Task: estimate the PBEsol+D3(BJ) result for Si3GeC4 (space group P-43m).
Answer: computed widest gap near the Fermi level 1.537 eV and computed gap between filled and empty levels 1.537 eV

Experiment gives HfO2 (phase not stated) a band gap of 5.8 eV (approximate value).
Task: estimate the PBE0@PBE result for trigonal hafnia (HfO$_2$) (space group P-3m1).
Answer: computed widest gap near the Fermi level 7.072 eV and computed gap between filled and empty levels 7.072 eV

In experiments on Al0.5In0.5P (alloy, F-43m), the smallest direct gap is 2.61 eV (film, 6e+17 carriers per cm³, p-type cladding layer in laser structure, photoreflectance).
Task: estimate the DFT-LDA result for a neutral In vacancy (site 1 of 2) in InAlP2 (space group P3m1) (32-atom cell).
Answer: computed widest gap near the Fermi level 0.986 eV and computed gap between filled and empty levels 0.000 eV

Task: estimate the DFT (PBEsol) result for carbon on the nitrogen site in rhombohedral strontium nitride chloride (Sr$_2$NCl) (space group R-3m) (+1% biaxial strain in the (0001) plane, 1/7 doping).
Answer: computed widest gap near the Fermi level 0.838 eV and computed gap between filled and empty levels 0.197 eV

Q: What does SCAN give for cubic ordered BeSe$_{0.75}$S$_{0.25}$ (space group P-43m)?
A: The computed widest gap near the Fermi level is 3.052 eV and the computed gap between filled and empty levels is 3.052 eV.

Q: What does HSEsol give for a neutral antimony monovacancy in a sheet of BiSnSbTe$_4$ (28-site supercell)?
A: The computed widest gap near the Fermi level is 0.741 eV and the computed gap between filled and empty levels is 0.000 eV.

In experiments on CuAlSe2 (I-42d), the band gap is 2.67 eV (direct).
Q: What does DFT (PBEsol) give for chalcopyrite copper aluminium diselenide (space group I-42d)?
A: The computed widest gap near the Fermi level is 1.084 eV and the computed gap between filled and empty levels is 1.084 eV.

Q: What does DFT-LDA give for Al substituting for Ga (next to 1 Ga and 3 S) in InGa3Se3S (space group P3m1) (1 in 12)?
A: The computed widest gap near the Fermi level is 0.598 eV and the computed gap between filled and empty levels is 0.598 eV.

Task: estimate the HSE06 hybrid DFT result for Br substituting for Cl in CsKHCl (space group P4mm) (1 in 8).
Answer: computed widest gap near the Fermi level 4.034 eV and computed gap between filled and empty levels 4.034 eV

Q: What does vdW-DF-C09 give for neutral antisite lanthanum on the hafnium sublattice in tetragonal Hf$_2$LaKO$_6$ (space group I-42m) (40-site supercell) (remark: doubtful: the moment doesn't fit the electron count, so bands are partly filled on this k-mesh)?
A: The computed widest gap near the Fermi level is 3.945 eV and the computed gap between filled and empty levels is 0.000 eV.

Q: What does HSE06 hybrid DFT give for antimony on the selenium site in trigonal Zn$_2$Mg$_2$S$_3$Se (space group P3m1) (1 in every 4, with +1.6% equibiaxial strain parallel to (0001) in the ordered crystal's frame) (remark: doubtful)?
A: The computed widest gap near the Fermi level is 1.762 eV, the net spin moment of the cell is 0.000 μB and the largest spin moment on one atom is 0.000 μB.

Experiment gives undoped CsCl (Pm-3m) a band gap of 8.3 eV.
Task: estimate the HSE06@PBE result for Br substituting for Cl in CsCl (space group Pm-3m) (1 in 16).
Answer: computed widest gap near the Fermi level 6.391 eV and computed gap between filled and empty levels 6.391 eV